crystal & symmetry & lab value & functional & average volume per atom [Å³ per atom] \\
\hline
CsLiCeCl5 & C2/c & - & r2SCAN+U & 34.5 \\
C14H10BrMnN2O3S & P-1 & - & r2SCAN+rVV10 & 11.4 \\
LiCeBiS4 & Imma & - & r2SCAN+rVV10 & 25.8 \\
Ba3CaMg4 & P4/mmm & - & r2SCAN meta-GGA & 39.2 \\
C3H5N3S & P2_1/c & volume 11.26 Å³/atom (150 K, diffraction) & r2SCAN+rVV10 & 10.8 \\
Y8BiAs3Te4 & R-3m & - & r2SCAN+rVV10 & 27.6 \\
TlH6As3O11 & C2/m & - & r2SCAN meta-GGA & 11.9 \\
Ca4ZnAl3 & Pmm2 & - & r2SCAN meta-GGA & 27.1 \\
Co6InAs4 & P-6m2 & - & r2SCAN meta-GGA & 13.2 \\
Pd3AuSb & C2/c & - & r2SCAN meta-GGA & 16.7 \\
AgRuVO6 & C2/c & - & r2SCAN meta-GGA & 11.4 \\
Sr3Ni2Rh7 & R-3m & - & r2SCAN meta-GGA & 17.6 \\
Na2CuHgF6 & P2_1/c & - & r2SCAN+U & 13.3 \\
Sc6Zn3Al & P2_1/m & - & r2SCAN meta-GGA & 19.9 \\
Sc3Pt2Zn & P-3m1 & - & r2SCAN meta-GGA & 17.9 \\
C12H12Cl3N2Sb & P-1 & - & r2SCAN+rVV10 & 11.7 \\
Rb2PaF6 & P4_2/mnm & - & r2SCAN meta-GGA & 23.9 \\
Rb2NaGaO3 & C2/m & - & r2SCAN meta-GGA & 17.4 \\
V3Mo2Cr2 & C2/m & - & r2SCAN meta-GGA & 13.6 \\
C10H10FeN4O10 & P-1 & volume 10.39 Å³/atom (298 K, diffraction) & r2SCAN+rVV10 & 9.6 \\
PtCu2Zn6 & P-3m1 & - & r2SCAN meta-GGA & 13.4 \\
Ca2MgAu7 & P-4m2 & - & r2SCAN meta-GGA & 21.2 \\
CsRb2MgCl5 & Immm & - & r2SCAN+rVV10 & 30.9 \\
WFe4Zn & F-43m & - & r2SCAN meta-GGA & 12.5 \\
V2FeGa & F-43m & - & r2SCAN meta-GGA & 13.0 \\
LaSc2S4 & Cmcm & - & r2SCAN meta-GGA & 21.3 \\
TaVRhPt & Pmmm & - & r2SCAN meta-GGA & 14.9 \\
BaRh2In & R-3m & - & r2SCAN meta-GGA & 25.9 \\
CrHfSnO6 & P-31c & - & r2SCAN+U & 11.1 \\
CaPdAl5 & P4/mmm & - & r2SCAN meta-GGA & 18.3 \\
La4Au5Ge2 & P2/m & - & r2SCAN meta-GGA & 25.0 \\
AgAu & Pmmn & - & r2SCAN meta-GGA & 17.4 \\